1. ZrVSb (I4/mmm): PBEsol density 7.70 g/cm³, states at Fermi level 0.62 per eV per atom
2. Th7Al13 (P-6): r2SCAN density 6.74 g/cm³, energy above competing phases 63 meV/atom, cohesive energy 4.84 eV/atom, states at Fermi level 0.37 per eV per atom
3. BaNi3O6 (P-31m): r2SCAN calculated band gap 0.69 eV
4. D022 MoNi3 (I4/mmm): r2SCAN density 9.77 g/cm³, energy above competing phases 28 meV/atom, cohesive energy 4.92 eV/atom, states at Fermi level 0.75 per eV per atom
5. Cr3SeBr7 (P3m1): r²SCAN+rVV10 calculated band gap 1.62 eV
6. MgScGaO4 (R3m): r2SCAN volume 11.2 Å³ per atom
7. MnTiO4 (C2/m): r²SCAN+U net moment 0.00 μB per atom
8. MnSeO3 (Ima2): r²SCAN+U volume 15.6 Å³ per atom [lab value: MnSeO3 (P21/c): volume 14.35 Å³/atom (293 K, diffraction)]